[r2SCAN] WTa₅C₄ in P6₃/mmc, No. 194: volume = 13 A^3/atom
[r2SCAN+rVV10] PdRb₂S₆ in I4/m, No. 87: volume = 29 A^3/atom
[r2SCAN] PtRuV in Cmmm, No. 65: volume = 14 A^3/atom
[r2SCAN+rVV10] ZrBrCl in P6₃mc, No. 186: volume = 23 A^3/atom
[HSEsol] ZnLu₂SrO₅ in Immm, No. 71: volume = 13 A^3/atom
[PBE] Se in R-3: volume = 33 A^3/atom; vs measured: volume = 27.51 Å³/atom (diffraction)
[PBE] Ir₄GdB₄ in P4₂/n, No. 86: volume = 13 A^3/atom
[r2SCAN] Co₄BaKP₄ in Cmmm, No. 65: volume = 18 A^3/atom
[PBE] V₄GaS₈ in F4̄3m, No. 216: volume = 18 A^3/atom; vs measured: volume = 17.34 Å³/atom (diffraction)
[PBE] HfTiCu in Cmcm: volume = 17 A^3/atom
[r2SCAN+rVV10] Hf2SnTeSe4 in P3m1: volume = 28 A^3/atom
[rev-vdW-DF2] radium chloride (RaCl₂) in P4/nmm, No. 129: volume = 32 A^3/atom